ZrMnCu2 (P4mm) (on the lattice of ZrTiCu2) was studied in DFT-PBEsol, where its DOS near EF (about ±0.4 eV) equals 0.965 states/eV per atom, its spin polarization near EF equals -23.19 % and its maximum site-projected spin moment equals 3.532 μB.
Within PET-OMAD-S (machine-learned potential), In6Se7 (P21/m) is found to have a V/N of 25.3 Å³ per atom. Experiment gives In6Se7 (P21) a volume of 25.55 Å³/atom (diffraction).
wurtzite GaN (P63mc, #186) was studied in DFT-PBE, where its V/N equals 11.7 Å³ per atom. In the lab, GaN (P63mc) shows a volume of 11.52 Å³/atom (diffraction).
CdSnCl4 (C2/m, #12) was studied in HSE06@PBE, where its calculated bandgap energy equals 3.77 eV.
Within DFT-PBE, InGaPSb (R3m, #160) (+1.5% uniaxial strain along [11-20]) is found to have a DOS near EF (about ±0.2 eV) of 0.154 states/eV per atom, a mean Fermi speed of 3.488 10⁵ m/s, an energy relative to the unstrained structure of 0.956 meV/atom and a σ (uniaxial, tension positive) of 0.747 GPa.
Within WC, a two-dimensional structure of SnPt2S6 is found to have an ionization potential (IP) of 6.46 eV.
Within PBE+U, K3VGe2O7 (P63/mmc, #194) is found to have a formation energy per atom of -2.17 eV per atom.
Within DFT-r2SCAN, MnOsCoNi5 (Pmm2, #25) is found to have a total magnetic moment per atom of 1.25 μB per atom.